Calculated properties

Task: estimate the r2SCAN+rVV10 result for CTc3Th (space group Pm-3m).
Answer: theoretical energy band gap 0.0 eV

Task: estimate the r²SCAN result for Cu2In3Sn (space group P-4m2).
Answer: theoretical energy band gap 0.0 eV

Task: estimate the HSE result for Cs2CuSbSe4 (space group Fddd).
Answer: theoretical energy band gap 1.6 eV

Q: What does GW (G0W0@r2SCAN) give for BrO4ThV (space group Cmcm) (start: r²SCAN)?
A: The theoretical energy band gap is 4.1 eV.

Task: estimate the r2SCANh result for Bi4Ti3O12 (space group Aea2).
Answer: theoretical energy band gap 3.7 eV
When it is measured, the band gap is 3.33 eV (orthorhombic layered perovskite (Aurivillius), powder, UV-vis diffuse reflectance spectroscopy).

Task: estimate the r²SCAN result for B4HoV (space group Cmmm) (remark: 4f levels left out).
Answer: theoretical energy band gap 0.0 eV

Task: estimate the HSEsol result for ordered Sn0.3Ge0.5Si0.2O2 (space group Cmm2).
Answer: theoretical energy band gap 3.9 eV

Q: What does r²SCAN give for YBi7Au4O18 (space group P1)?
A: The theoretical energy band gap is 1.4 eV.

Q: What does r²SCAN give for Ta9W (space group Cmme)?
A: The theoretical energy band gap is 0.0 eV.

Task: estimate the r²SCAN result for Ag5Ca (space group P6/mmm).
Answer: theoretical energy band gap 0.0 eV

Q: What does HSE give for orthorhombic LaYO3 (space group Pnma)?
A: The theoretical energy band gap is 6.3 eV.

Q: What does TASK give for ordered LiMg0.5Cd0.5P (space group P-4m2)?
A: The theoretical energy band gap is 2.5 eV.

Q: What does r²SCAN give for Cs2ZrTe3 (space group P21/c)?
A: The theoretical energy band gap is 0.6 eV.

Q: What does r²SCAN give for Be3Se4Zn (space group P63mc)?
A: The theoretical energy band gap is 3.2 eV.

Q: What does HSE give for ThZnSbN (space group P4/nmm)?
A: The theoretical energy band gap is 0.5 eV.

Task: estimate the r2SCAN+rVV10 result for Ba2CaSb2 (space group Pnma).
Answer: theoretical energy band gap 0.6 eV